Simulation summary

We ran HSE06 hybrid DFT on the Sr<sub>2</sub>UCu<sub>2</sub>S<sub>5</sub> (010) surface (C2/m) (t<sub>film</sub> = 5.9 Å) and found that its theoretical band gap is 1.1 eV.

We ran HISS on a (0001) slab of Ag<sub>4</sub>Cu (around 11 Å thick, {111} surface in the parent cubic setting) and found that its theoretical band gap is 0.0 eV.

We ran HSE06 hybrid DFT on the (11-20) surface of Ba2SrCa (R3m) (8.3 Å film) and found that its theoretical band gap is 0.0 eV.

We ran vdW-DF-cx on the CdZnSSe (010) surface (Pm) (t<sub>film</sub> = 18.1 Å) and found that its theoretical band gap is 1.6 eV. Measurements on Cd0.5Zn0.5S0.5Se0.5 (wurtzite, P63mc) find a band gap of 2.45 eV (film, 300 K, optical transmission).

When the (110) surface of Ge2STe (P21/m) (9.9 Å film) is calculated with HSE06 hybrid DFT, the theoretical band gap is 1.2 eV.

When the BaInAlTe<sub>4</sub> (100) surface (P4/nbm) (t<sub>film</sub> = 12.8 Å) is calculated with HISS+SOC, the theoretical band gap is 2.1 eV.

When the (10-10) surface of Mg3Y3IrZn2 (P-62m) (6.2 Å film) is calculated with optB88-vdW, the theoretical band gap is 0.0 eV.

When the BaCaCdAs<sub>2</sub> (100) surface (Cmc2<sub>1</sub>) (t<sub>film</sub> = 8.8 Å) is calculated with HSE06 hybrid DFT, the theoretical band gap is 1.2 eV.

We ran r2SCAN+SOC on the W<sub>5</sub>Ag (010) surface (Cmmm) (t<sub>film</sub> = 13.9 Å) and found that its theoretical band gap is 0.0 eV.

We ran r2SCAN meta-GGA on the Y<sub>2</sub>PTe (11-20) surface (P6<sub>3</sub>/mmc) (t<sub>film</sub> = 6.1 Å) and found that its theoretical band gap is 0.0 eV.

When BaSrMn<sub>2</sub>F<sub>12</sub> (R-3m) is calculated with HSE06 hybrid DFT, the theoretical band gap is 5.2 eV.

We ran HSE06 hybrid DFT on a (001) slab of Ag<sub>4</sub>SnSe<sub>5</sub> (thickness of about 8 Å, with substitution of the outermost Sn by Pb) and found that its theoretical band gap is 0.0 eV.

We ran HSEsol on TaRuRh<sub>2</sub> (Cmcm) and found that its theoretical band gap is 0.0 eV.

We ran HSE06 hybrid DFT on the CaNiAgGe (100) surface (P4/nmm) (t<sub>film</sub> = 7.9 Å) and found that its theoretical band gap is 0.0 eV.

When the MgPd<sub>3</sub>Au<sub>3</sub> (0001) surface (P6<sub>3</sub>/m) (t<sub>film</sub> = 9.3 Å) is calculated with DFT (PBEsol), the theoretical band gap is 0.0 eV.

We ran HSE06 hybrid DFT on FrAgSnCl<sub>4</sub>F<sub>2</sub> (C2) and found that its theoretical band gap is 3.9 eV.

When Y<sub>6</sub>CuSe<sub>3</sub>S<sub>2</sub> (C2/m) is calculated with DFT-LDA, the theoretical band gap is 0.0 eV.

When AgMnSe<sub>2</sub> (R3m) is calculated with HISS (remark: not the ground state), the theoretical band gap is 0.0 eV.

We ran HSE06 hybrid DFT on TaNiCu (P-6m2) and found that its theoretical band gap is 0.0 eV.

When the TiAg<sub>2</sub>Cu<sub>3</sub>Al<sub>4</sub> (010) surface (Cm) (t<sub>film</sub> = 4.1 Å) is calculated with r2SCAN meta-GGA, the theoretical band gap is 0.0 eV.

When the (001) surface of ZrGa2Al3 (C2/c) (11.7 Å film) is calculated with DFT (PBEsol), the theoretical band gap is 0.0 eV.

When a (001) slab of Co<sub>2</sub>Pt (thickness of about 11 Å, with substitution of the outermost Co by Ni) is calculated with DFT (PBEsol), the theoretical band gap is 0.0 eV.

When the (11-20) surface of WTi2SiC4 (P3m1) (8.1 Å film) is calculated with HSE06 hybrid DFT, the theoretical band gap is 0.0 eV.

We ran DFT (PBEsol) on the CrTi<sub>2</sub>ZrN<sub>4</sub> (11-20) surface (R3m) (t<sub>film</sub> = 6.1 Å) and found that its theoretical band gap is 0.0 eV.